Simulation summary

Compound & Symmetry & Case & Theory & Remark & Result & experimental value \\
\hline
hcp Cd & - & under 4 GPa pressure & PBEsol & - & a-axis lattice constant 2.931 Å; c 5.302 Å; ρ 9.461 g/cm³; mean nearest-neighbour distance 2.931 Å; shortest center-to-vertex distance in the Cd coordination polyhedron 2.931 Å; longest Cd–X distance (X = first-shell neighbor) 3.145 Å & Cd (P63/mmc) at ambient pressure: density = 8660 kg/m³, or 8.66 g/cm³ (293 K); Cd (hcp, P63/mmc) at ambient pressure: a = 2.98, c = 5.63 Å (298 K) \\
BaSr2Ti3O9 & P-3m1 & - & r2SCAN & - & a-axis lattice constant 5.577 Å; c 6.824 Å; ρ 5.421 g/cm³; mean nearest-neighbour distance 2.129 Å; shortest center-to-vertex distance in the O coordination polyhedron 1.968 Å; longest O–X distance (X = first-shell neighbor) 1.976 Å & - \\
beta-Co & - & - & LDA & - & a-axis lattice constant 3.421 Å; ρ 9.775 g/cm³; mean nearest-neighbour distance 2.419 Å & a = 3.548 Å (β (fcc), 298 K), density = 8.8 g/cm³ (fcc, 298 K) \\
Cd$_{2}$LaTaN$_{4}$ & I$\bar{4}$m2, No. 119 & under 6 GPa pressure & PBEsol & - & a-axis lattice constant 4.502 Å; c 10.63 Å; ρ 9.263 g/cm³; mean nearest-neighbour distance 2.188 Å; shortest center-to-vertex distance in the La coordination polyhedron 2.338 Å; longest La–X distance (X = first-shell neighbor) 2.609 Å & - \\
trigonal Te & - & - & PBE & doubtful & a-axis lattice constant 4.478 Å; mean nearest-neighbour distance 2.915 Å & a = 4.457, c = 5.929 Å (hexagonal (A8), 293 K) \\
NbSnS$_{4}$ & P2/m, No. 10 & uniaxial strain ∥ [010]: -2.25% & PBE+D3(BJ) & - & a-axis lattice constant 5.619 Å; unit-cell edge length b 3.419 Å; c 6.473 Å; ρ 4.540 g/cm³; mean nearest-neighbour distance 2.490 Å; shortest center-to-vertex distance in the S coordination polyhedron 2.473 Å & - \\
K2PO3F & Pnma & -1.2% uniaxial strain along [100] & r2SCAN & - & a-axis lattice constant 7.456 Å; unit-cell edge length b 5.942 Å; c 10.09 Å; ρ 2.617 g/cm³; mean nearest-neighbour distance 1.849 Å; shortest center-to-vertex distance in the P coordination polyhedron 1.504 Å & K2PO3F (Pnma): a = 7.543, b = 5.953, c = 10.16 Å (diffraction, on the paper's own axes) \\
Zr$_{2}$TiPdSi$_{4}$ & Pm, No. 6 & -2.4% (010) biaxial strain & r2SCAN & - & a-axis lattice constant 4.916 Å; unit-cell edge length b 3.775 Å; c 7.037 Å; ρ 5.711 g/cm³; mean nearest-neighbour distance 2.490 Å; shortest center-to-vertex distance in the Zr coordination polyhedron 2.608 Å & - \\